As measured, SiO2 (hexagonal, P3121) has a band gap of 8.9 eV (direct). At the HSE06@PBE level, moganite (SiO$_2$) (C2/c) shows a theoretical VBM–CBM gap of 7.79 eV.
According to GGA-PBEsol, Rb substituting for Ba (10-fold site) in Ba7Ga4As9 (Pmmn) (1 in 14) has an a-axis length of 10.14 Å, a cell length b of 16.87 Å, a cell length c of 6.686 Å, an average distance from the dopant site to its 10 nearest neighbors of 3.292 Å and a change in average atomic volume of -0.463 %.
In experiments on WSeS (P3m1), the optical gap is 1.84 eV (film, 1 layer, photoluminescence band centre). At the HSE06@PBE level, WSeS (P$\bar{3}$m1) shows a theoretical VBM–CBM gap of 1.17 eV.
At the GGA-PBE level, Zr$_3$CN$_2$ (P6$_3$22) (remark: doubtful: it includes the strain energy of another functional's geometry) shows a formation energy referenced to the P63/mmc phases of ZrN and ZrC of 5.391 meV per atom.
When MgO (Fm-3m) is measured, the electron affinity is 1.2 eV. At the PBE+D3(BJ) level, the (001) surface of MgO (Fm-3m) (8.5 Å film) shows a conduction band minimum below the vacuum level of 1.70 eV.
According to vdW-DF-cx, rutile VO$_2$ (P4$_2$/mnm) has a near-Fermi-level density of states (DOS, window half-width ≈ 0.2 eV) of 0.509 states/eV per atom, a spin polarization around the Fermi energy of 93.49 % and a largest on-site spin moment of 1.022 μB.
At the r²SCAN level, Zr$_3$HfCN$_3$ (Amm2) shows a near-Fermi-level density of states (DOS, window half-width ≈ 0.4 eV) of 0.269 states/eV per atom.
According to HSE, the (11$\bar{2}$0) surface plane of SnPbSTe (R3m) (6.5 Å thin film) has a theoretical lowest direct band-gap energy E$_{dir}$ of 0.853 eV.
According to rSCAN, SeS$_5$ (P1) has a theoretical VBM–CBM gap of 1.72 eV.
In experiments on the (110) surface of AlSb (F-43m), the electron affinity is 3.65 eV (single crystal, (110) face, photoelectric threshold minus gap). According to GGA-PBE, the (110) surface plane of zincblende AlSb (17.6 Å thin film) has a conduction band minimum below the vacuum level of 4.11 eV.
At the GGA-PBE level, B substituting for C in Zr2CSn MAX phase (P63/mmc) (1 in 8) shows a substitutional energy of 0.71 eV.
According to PBE+D3(BJ), a 2D sheet of ordered SnS$_{1.4}$Se$_{0.6}$ (Cm) (1-layer-thick film) has a heat of formation of -0.39 eV/atom.